DFT results

Crystal, Symmetry, System, lab value, Theory, Result
SnGe₂Si₂, No. 160, at a pressure of 4 GPa, -, GGA-PBE, a 4.042 angstrom; length of lattice vector c 49.53 angstrom; mass density 4.552 g cm⁻³; average nearest-neighbor distance ⟨dNN⟩ 2.422 angstrom; shortest Ge nearest-neighbour distance 2.376 angstrom; maximum first-shell Ge–neighbour separation r_max 2.631 angstrom
InSn₅, No. 22, under biaxial strain of -1% in the (001) plane, -, GGA-PBE, a 3.195 angstrom; lattice constant b 8.273 angstrom; length of lattice vector c 25.44 angstrom; mass density 6.998 g cm⁻³; average nearest-neighbor distance ⟨dNN⟩ 3.058 angstrom; shortest In nearest-neighbour distance 3.080 angstrom
Sn₄S₇Te, No. 156, under biaxial strain of -1.5% in the (0001) plane, -, r²SCAN+D3(BJ), a 3.649 angstrom; length of lattice vector c 24.53 angstrom; mass density 4.854 g cm⁻³; average nearest-neighbor distance ⟨dNN⟩ 2.592 angstrom; shortest Te nearest-neighbour distance 2.877 angstrom; maximum first-shell Te–neighbour separation r_max 2.877 angstrom
GeSi2N4, Pm, +0.8% uniaxial strain along [001], -, GGA-PBEsol, a 7.751 angstrom; lattice constant b 2.964 angstrom; length of lattice vector c 7.828 angstrom; mass density 3.944 g cm⁻³; average nearest-neighbor distance ⟨dNN⟩ 1.756 angstrom; shortest Ge nearest-neighbour distance 1.794 angstrom
SrRuO₃, No. 140, under biaxial strain of -2% in the (001) plane, "unstrained SrRuO3 (orthorhombic, Pnma): density 6.484 g/cm³", r²SCAN, a 5.414 angstrom; length of lattice vector c 8.126 angstrom; mass density 6.601 g cm⁻³; average nearest-neighbor distance ⟨dNN⟩ 2.086 angstrom; shortest Sr nearest-neighbour distance 2.536 angstrom; maximum first-shell Sr–neighbour separation r_max 3.076 angstrom
GeSe, -, 2D sheet, -, GGA-PBEsol, a 3.941 angstrom; lattice constant b 4.052 angstrom; average nearest-neighbor distance ⟨dNN⟩ 2.506 angstrom; thickness between the outermost atoms 2.651 angstrom; shortest Ge nearest-neighbour distance 2.506 angstrom; maximum first-shell Ge–neighbour separation r_max 2.669 angstrom
ZrMoN₂, No. 187, -, -, GGA-PBEsol, a 3.623 angstrom; length of lattice vector c 4.419 angstrom; mass density 7.111 g cm⁻³; average nearest-neighbor distance ⟨dNN⟩ 2.092 angstrom; shortest N nearest-neighbour distance 2.092 angstrom; maximum first-shell N–neighbour separation r_max 2.210 angstrom
TiNiSi-type MnNiGe, -, -, "a = 6.041, b = 3.717, c = 7.078 Å (100 K, synchrotron powder XRD, on the paper's own axes)", GGA-PBE, a 6.024 angstrom; lattice constant b 3.664 angstrom; length of lattice vector c 7.102 angstrom; mass density 7.892 g cm⁻³; average nearest-neighbor distance ⟨dNN⟩ 2.395 angstrom; shortest Mn nearest-neighbour distance 2.534 angstrom
W3MoO12, Pmm2, +2.4% uniaxial strain along [010], -, GGA-PBE, a 5.286 angstrom; lattice constant b 10.96 angstrom; length of lattice vector c 3.993 angstrom; mass density 6.028 g cm⁻³; average nearest-neighbor distance ⟨dNN⟩ 1.838 angstrom; shortest O nearest-neighbour distance 1.720 angstrom
Hg2NBr, R3m, -, -, PBE+D3(BJ), a 3.900 angstrom; length of lattice vector c 21.96 angstrom; mass density 8.526 g cm⁻³; average nearest-neighbor distance ⟨dNN⟩ 2.347 angstrom; shortest Br nearest-neighbour distance 2.854 angstrom; maximum first-shell Br–neighbour separation r_max 2.854 angstrom
Ag₂Cu₃InSn₂, No. 6, +2% strain applied along the [010] axis, -, GGA-PBE, a 5.100 angstrom; lattice constant b 4.484 angstrom; length of lattice vector c 6.731 angstrom; mass density 8.332 g cm⁻³; average nearest-neighbor distance ⟨dNN⟩ 2.712 angstrom; shortest Sn nearest-neighbour distance 2.722 angstrom
InBNSb, No. 156, -, -, GGA-PBEsol, a 3.599 angstrom; length of lattice vector c 6.112 angstrom; mass density 6.332 g cm⁻³; average nearest-neighbor distance ⟨dNN⟩ 1.893 angstrom; shortest Sb nearest-neighbour distance 2.295 angstrom; maximum first-shell Sb–neighbour separation r_max 2.295 angstrom
CrPd₃Co₂O₆, No. 12, under biaxial strain of +1.5% in the (001) plane, -, GGA-PBEsol, a 4.984 angstrom; lattice constant b 8.634 angstrom; length of lattice vector c 6.118 angstrom; mass density 7.670 g cm⁻³; average nearest-neighbor distance ⟨dNN⟩ 1.928 angstrom; shortest Cr nearest-neighbour distance 1.947 angstrom
K₃BiO₃, No. 198, under biaxial strain of -2.25% in the (111) plane, -, GGA-PBEsol, a 8.277 angstrom; mass density 4.389 g cm⁻³; average nearest-neighbor distance ⟨dNN⟩ 2.318 angstrom; shortest O nearest-neighbour distance 2.060 angstrom; maximum first-shell O–neighbour separation r_max 2.068 angstrom; εzz (z normal to the (111) plane) 1.963 %
In₃GaAs₂Sb₂, No. 115, under biaxial strain of +0.75% in the (001) plane, -, GGA-PBE, a 4.498 angstrom; length of lattice vector c 12.52 angstrom; mass density 5.297 g cm⁻³; average nearest-neighbor distance ⟨dNN⟩ 2.707 angstrom; shortest As nearest-neighbour distance 2.705 angstrom; maximum first-shell As–neighbour separation r_max 2.706 angstrom
BaSrMn2O5, Pmc21, spins ferromagnetic, -, GGA-PBE, a 3.850 angstrom; lattice constant b 5.704 angstrom; length of lattice vector c 11.29 angstrom; mass density 5.554 g cm⁻³; average nearest-neighbor distance ⟨dNN⟩ 2.106 angstrom
WMoSi4, P2, +1.5% biaxial strain in the (100) plane, -, GGA-PBEsol, a 4.547 angstrom; lattice constant b 6.689 angstrom; length of lattice vector c 8.057 angstrom; mass density 7.970 g cm⁻³; average nearest-neighbor distance ⟨dNN⟩ 2.583 angstrom; shortest W nearest-neighbour distance 2.597 angstrom
löllingite-type RuAs₂, -, -1.5% strain applied along the [010] axis, "RuAs2 (Pnnm): a = 5.41, b = 6.17 Å (on the paper's own axes); unstrained RuAs2 (anduoite (marcasite type), Pnnm): density 8.25 g/cm³", GGA-PBEsol, a 5.461 angstrom; lattice constant b 6.078 angstrom; length of lattice vector c 2.968 angstrom; mass density 8.458 g cm⁻³; average nearest-neighbor distance ⟨dNN⟩ 2.414 angstrom; shortest Ru nearest-neighbour distance 2.414 angstrom
Ta₃Mo₂C₅, No. 71, -, -, GGA-PBE, a 3.123 angstrom; lattice constant b 4.437 angstrom; length of lattice vector c 15.73 angstrom; mass density 12.10 g cm⁻³; average nearest-neighbor distance ⟨dNN⟩ 2.211 angstrom; shortest Ta nearest-neighbour distance 2.208 angstrom
Li₂Mn₃VO₈, No. 166, -, -, GGA-PBEsol, a 5.712 angstrom; length of lattice vector c 14.17 angstrom; mass density 4.451 g cm⁻³; average nearest-neighbor distance ⟨dNN⟩ 1.927 angstrom
GeSi3O8, C2/m, +0.5% biaxial strain in the (001) plane, -, GGA-PBEsol, a 8.535 angstrom; lattice constant b 5.495 angstrom; length of lattice vector c 4.238 angstrom; mass density 4.760 g cm⁻³; average nearest-neighbor distance ⟨dNN⟩ 1.783 angstrom; shortest O nearest-neighbour distance 1.767 angstrom
MoCo₂B₄, No. 71, -, "a = 3.013, b = 3.072, c = 12.524 Å (single crystal, 293 K, single-crystal X-ray diffraction, on the paper's own axes)", GGA-PBE, a 3.024 angstrom; lattice constant b 3.066 angstrom; length of lattice vector c 12.44 angstrom; mass density 7.402 g cm⁻³; average nearest-neighbor distance ⟨dNN⟩ 1.936 angstrom; shortest B nearest-neighbour distance 1.789 angstrom
Ge₇S₃Se₄, No. 160, "29% unlike-species pairs, R3m ordering", -, GGA-PBEsol, a 3.852 angstrom; length of lattice vector c 67.98 angstrom; mass density 5.249 g cm⁻³; average nearest-neighbor distance ⟨dNN⟩ 2.614 angstrom
Sn₃GeO₈, No. 12, under biaxial strain of +3% in the (010) plane, -, GGA-PBEsol, a 9.591 angstrom; lattice constant b 6.164 angstrom; length of lattice vector c 4.853 angstrom; mass density 6.446 g cm⁻³; average nearest-neighbor distance ⟨dNN⟩ 1.986 angstrom; shortest Sn nearest-neighbour distance 2.034 angstrom
B₆N₅P, No. 155, at a pressure of 4 GPa, -, rev-vdW-DF2, a 4.554 angstrom; length of lattice vector c 18.84 angstrom; mass density 2.442 g cm⁻³; average nearest-neighbor distance ⟨dNN⟩ 1.495 angstrom; shortest B nearest-neighbour distance 1.419 angstrom; maximum first-shell B–neighbour separation r_max 1.520 angstrom
In₃Al₃N₅P, No. 156, under biaxial strain of +1.5% in the (0001) plane, -, r²SCAN, a 3.492 angstrom; length of lattice vector c 16.73 angstrom; mass density 4.949 g cm⁻³; average nearest-neighbor distance ⟨dNN⟩ 2.012 angstrom; shortest N nearest-neighbour distance 1.861 angstrom; maximum first-shell N–neighbour separation r_max 2.196 angstrom
orthorhombic InS, Pnnm, at 2 GPa, "InS (Pnnm): a = 4.443, b = 10.642, c = 3.94 Å (diffraction, on the paper's own axes); InS (Pnnm) at ambient pressure: density 5.18 g/cm³", GGA-PBEsol, a 4.126 angstrom; lattice constant b 10.73 angstrom; length of lattice vector c 3.925 angstrom; mass density 5.612 g cm⁻³; average nearest-neighbor distance ⟨dNN⟩ 2.508 angstrom; shortest In nearest-neighbour distance 2.508 angstrom
TbSmFe, No. 14, -, -, GGA-PBE, a 4.686 angstrom; lattice constant b 8.515 angstrom; length of lattice vector c 7.274 angstrom; conventional-cell β 90.40 °
InScAl2O6, Cm, -, -, r²SCAN, a 11.90 angstrom; lattice constant b 3.118 angstrom; length of lattice vector c 5.869 angstrom; mass density 4.749 g cm⁻³; average nearest-neighbor distance ⟨dNN⟩ 1.880 angstrom; conventional-cell β 96.05 °
WMo₃Se₄Te₄, No. 44, under biaxial strain of +2.25% in the (010) plane, -, rVV10, a 3.552 angstrom; lattice constant b 27.33 angstrom; length of lattice vector c 6.134 angstrom; mass density 7.239 g cm⁻³; average nearest-neighbor distance ⟨dNN⟩ 2.651 angstrom; shortest W nearest-neighbour distance 2.602 angstrom
Fe₂PtB₂, No. 63, -, -, GGA-PBE, a 3.027 angstrom; lattice constant b 10.08 angstrom; length of lattice vector c 12.97 angstrom
GdOsB₂, No. 62, -, -, PBE+U, a 5.956 angstrom; lattice constant b 5.357 angstrom; length of lattice vector c 6.428 angstrom